First-principles data

Ba3CdTa2O9 in P-3m1; PBE; average electron effective mass 0.95 m_e
MnRuP₂ in P2₁/m, monoclinic; PBEsol; shortest bond length from Mn to its first coordination sphere 2.249 Å; longest Mn bond length in the first coordination shell 2.372 Å
Pt₈GeSi₃ in P2/m, monoclinic, +0.5% biaxial strain parallel to (001); PBEsol; atomic volume 15.7 Å3/atom
WMo₃S₈ in Imm2, orthorhombic, +0.75% [100] uniaxial strain; PBE+D3(BJ); longest S bond length in the first coordination shell 2.408 Å; average strain perpendicular to the loading direction -0.134 %
zirconium mononitride in F4̄3m, cubic; LAK (remark: doubtful: it includes the strain energy of another functional's geometry); ΔE relative to the B1 phase 248.9 meV atom⁻¹
InGaPAs in R3m, -0.5% biaxial strain in the (0001) plane; r2SCAN+D3(BJ); atomic volume 23.8 Å3/atom
SnSiO₄ in Pc, monoclinic, +1% biaxial strain parallel to (001); TPSS; computed min. direct gap 2.688 eV
diantimony tetroxide in Fm3̄m, cubic; SevenNet-0 (machine-learned potential); formation enthalpy -1.03 eV per atom [observed: Sb2O4 (phase not stated): formation enthalpy = -209 kcal/mol]
Ta₄NbN₅ in Amm2, orthorhombic, -1% biaxial strain parallel to (001); PBEsol; unit-cell parameter a 2.839 Å; cell length b 2.896 Å; unit-cell parameter c 25.49 Å; crystallographic density Dx 14.05 g/cm³; average distance from each atom to its closest neighbor 2.198 Å; shortest bond length from Nb to its first coordination sphere 2.205 Å
WP2 in C2/m, +1.6% uniaxial strain along [010], other dimensions held; SCAN; computed energy band gap 0.00 eV [observed: unstrained WP2 (Cmc21): band gap = 0 eV (a metal, no gap)]
CdHg₂Se₃ in Imm2, orthorhombic; B3LYP; computed min. direct gap 0.351 eV
MnFe₂ in P3̄m1, trigonal, -1.5% biaxial strain parallel to (0001); r2SCAN; lowest optical phonon frequency at Γ (imaginary shown as negative) 157.6 cm⁻¹
ReTe2 in P63/mmc; LDA; electronic DOS in a window of about ±0.2 eV centered on the Fermi energy 0.912 states/eV per atom
HfNbW2Mo2 in Imm2; MS2; electronic DOS in a window of about ±0.2 eV centered on the Fermi energy 0.537 states/eV per atom
ZnAl2 in P-3m1, -1% biaxial strain in the (0001) plane; r2SCAN (remark: doubtful: the k-mesh, or the interpolation on it, may be too coarse); atomic volume 15.3 Å3/atom
wurtzite AlAs in P63mc; PET-OMat-S (machine-learned potential); isotropic shear modulus μ (Hill approximation) 40.38 GPa; aggregate Young's modulus Y (VRH) 100.9 GPa; elastic tensor component C11 126.3 GPa; elastic tensor component C12 45.24 GPa; elastic tensor component C13 30.14 GPa; elastic tensor component C33 139.3 GPa [observed: AlAs (F-43m): shear modulus = 42.4 GPa, Young's modulus = 116 GPa]